DFT results

* MoReTe4, nanosheet: PBE electronic DOS in a window of about ±0.2 eV centered on the Fermi energy 0.366 states/eV per atom
* CuSbS2 (R3m): LDA electronic DOS in a window of about ±0.2 eV centered on the Fermi energy 0.527 states/eV per atom, ⟨vF⟩ 5.088 10⁵ m/s
* InGa3Te4 (P3m1): PBEsol electronic DOS in a window of about ±0.2 eV centered on the Fermi energy 0.023 states/eV per atom
* Cu2AgIn (F-43m): r²SCAN electronic DOS in a window of about ±0.2 eV centered on the Fermi energy 0.256 states/eV per atom, ⟨vF⟩ 13.43 10⁵ m/s
* NiAs-type chromium(II) selenide: r²SCAN (remark: not the ground state) electronic DOS in a window of about ±0.2 eV centered on the Fermi energy 0.341 states/eV per atom, ⟨vF⟩ 3.470 10⁵ m/s, DOS spin polarization near EF 98.19 %, highest spin magnetic moment among all atomic sites 3.889 μB; vs observed: ordered moment 2.9 μB (powder, for Cr, in the basal plane, neutron diffraction)
* Pb2NbZrO6 (Fm-3m): PBEsol electronic DOS in a window of about ±0.2 eV centered on the Fermi energy 0.394 states/eV per atom
* WAlN2 (P63/mmc): PBEsol electronic DOS in a window of about ±0.2 eV centered on the Fermi energy 0.319 states/eV per atom
* LaZn2 (Imma), at 6 GPa: r²SCAN electronic DOS in a window of about ±0.2 eV centered on the Fermi energy 0.602 states/eV per atom
* Cu3PTe4 (I-42m), +2% biaxial strain in the (100) plane: WC electronic DOS in a window of about ±0.2 eV centered on the Fermi energy 0.285 states/eV per atom
* RuCo2Si6 (P-3m1): LAK electronic DOS in a window of about ±0.2 eV centered on the Fermi energy 0.336 states/eV per atom
* CdPdAl2 (Fm-3m): r²SCAN electronic DOS in a window of about ±0.2 eV centered on the Fermi energy 0.457 states/eV per atom, ⟨vF⟩ 7.185 10⁵ m/s
* face-centered cubic aluminum: PBEsol+D3(BJ) electronic DOS in a window of about ±0.2 eV centered on the Fermi energy 0.371 states/eV per atom, ⟨vF⟩ 14.83 10⁵ m/s
* PtNi3Si4 (R3), -4.5% biaxial strain in the (0001) plane: LAK electronic DOS in a window of about ±0.2 eV centered on the Fermi energy 0.416 states/eV per atom
* Pt2AgZn (P4/mmm): LDA electronic DOS in a window of about ±0.2 eV centered on the Fermi energy 0.332 states/eV per atom, ⟨vF⟩ 9.263 10⁵ m/s
* Ta2NbGe3Si3 (C2), +1.5% uniaxial strain along [100]: MS2 electronic DOS in a window of about ±0.2 eV centered on the Fermi energy 0.357 states/eV per atom
* Sc2ZnSi (P4/mmm): PBEsol electronic DOS in a window of about ±0.2 eV centered on the Fermi energy 0.682 states/eV per atom, ⟨vF⟩ 2.933 10⁵ m/s
* TaNbN2 (P-6m2), +1.5% uniaxial strain along [11-20]: LDA electronic DOS in a window of about ±0.2 eV centered on the Fermi energy 0.084 states/eV per atom, elastic strain energy 3.734 meV per atom, tension-positive uniaxial stress 7.829 GPa
* B2 nickel monosilicide (Pm-3m): r²SCAN electronic DOS in a window of about ±0.2 eV centered on the Fermi energy 0.230 states/eV per atom, ⟨vF⟩ 7.309 10⁵ m/s
* Ru2PdIrSi2 (P-6m2), on the lattice of Ru2PdNiSi2: LDA electronic DOS in a window of about ±0.2 eV centered on the Fermi energy 0.826 states/eV per atom
* WN (P63mc): r²SCAN electronic DOS in a window of about ±0.2 eV centered on the Fermi energy 0.657 states/eV per atom, ⟨vF⟩ 4.097 10⁵ m/s, modulus of rigidity (Hill average) 68.18 GPa, Young's modulus (Voigt–Reuss–Hill average) 191.0 GPa, elastic stiffness coefficient c11 362.1 GPa, elastic stiffness coefficient c12 272.7 GPa; vs observed: WN (phase not stated): Young's modulus 390 GPa (single crystal)
* CsCl-type TlY (Pm-3m): WC electronic DOS in a window of about ±0.2 eV centered on the Fermi energy 0.698 states/eV per atom, ⟨vF⟩ 3.677 10⁵ m/s
* zirconium (Zr) (Fm-3m): r²SCAN electronic DOS in a window of about ±0.2 eV centered on the Fermi energy 1.420 states/eV per atom, ⟨vF⟩ 4.961 10⁵ m/s
* PtNiAl3 (P3m1), at 4 GPa: LDA electronic DOS in a window of about ±0.2 eV centered on the Fermi energy 0.199 states/eV per atom
* rock-salt lanthanum phosphide (Fm-3m): PBEsol (remark: doubtful) electronic DOS in a window of about ±0.2 eV centered on the Fermi energy 0.116 states/eV per atom